In2Sn (C2/m) was studied in LDA (remark: doubtful), where its density of states within about 0.2 eV of the Fermi level equals 0.442 states/eV per atom.
Al2ZrO5 (Cmcm) was studied in r2SCAN, where its calculated smallest direct gap equals 5.489 eV.
Within HSE06+D3, HfSnS4 (P3m1) (under uniaxial strain of +4.5% in the [1-100] direction, other dimensions fixed) is found to have a calculated smallest direct gap of 2.701 eV, an energy relative to the unstrained cell of 18.26 meV/atom and a uniaxial stress, positive in tension of 5.494 GPa.
CdLaLuSiO6 (R3) was studied in HSE06+BSE, where its refractive index at 589 nm with excitons equals 2.133.
Within PBEsol, Ge3SSeTe (Cm) is found to have a hole mass (harmonic mean over directions) of 0.089 m_e, a shear modulus (Hill average) of 31.83 GPa, a Young's modulus (Hill average) of 77.60 GPa, a Poisson's ratio (Hill average) of 0.219 and a longitudinal speed of sound in a polycrystal of 3.968 km/s.
Within r2SCAN+D4, Ba3ZnO4 (Cmmm) (remark: doubtful: it includes the strain energy of another functional's geometry) is found to have an energy of formation of -2.25 eV/atom.
kesterite Cu2ZnSnSe4 (under biaxial strain of +1% in the (100) plane) was studied in r2SCAN, where its lattice constant c equals 11.50 Å, its density equals 5.592 g/cm³, its mean distance to the nearest neighbour equals 2.446 Å, its shortest distance from Sn to its first shell of neighbours equals 2.589 Å, its longest distance from Sn to its first shell of neighbours equals 2.590 Å and its strain normal to the (100) plane equals -1.242 %. When unstrained Cu2ZnSnSe4 (I-4) is measured, a = 5.685, c = 11.329 Å and the density is 5.67 g/cm³.
Na4BaP2 (R-3m) was studied in PET-MAD-S 1.6 (machine-learned potential), where its bulk modulus equals 31 GPa.